DFT results

Compound  Space group  System  Functional  Remark  Formation energy per atom [eV/atom]  measured
Si2GeSn  P3m1  -  DFT-PBE  doubtful: it includes the strain energy of another functional's geometry  0.13  -
Y2ScIn3AlGaN8  Cm, #8  -  PET-OMAD-S (machine-learned potential)  -  -0.76  -
Cs4NaLiSb2Cl12  I4/mmm  -  DFT-PBE  doubtful: it includes the strain energy of another functional's geometry  -1.56  -
orthorhombic NiGe  -  -  DFT-PBE  -  -0.31  -
MgH2WO5  P-1, #2  -  DFT-PBEsol  doubtful: it includes the strain energy of another functional's geometry  -1.99  -
CsSnICl2  P4/mmm, #123  -  WC  doubtful: it includes the strain energy of another functional's geometry  -1.34  -
scheelite-type PbWO4  -  -  MS2  doubtful: it includes the strain energy of another functional's geometry  -1.94  formation enthalpy = -1121 kJ/mol (298 K, Kubaschewski's thermochemical tables)
Cs2LiGaCl6  R-3m, #166  -  DFT-PBE  -  -1.85  -
In3GaSb4  P-43m  -  DFT (LDA)  -  -0.10  -
Ge4STe2Se  -  sheet  revTPSS  doubtful: it includes the strain energy of another functional's geometry  -0.11  -
BaSrZnTeO6  F-43m, #216  -  DFT-PBE  -  -1.80  -
V2N  I41/amd, #141  -  WC  doubtful: it includes the strain energy of another functional's geometry  -1.00  V2N (P-31m): formation enthalpy = -264.5 kJ/mol, or -0.9138 eV/atom (298 K)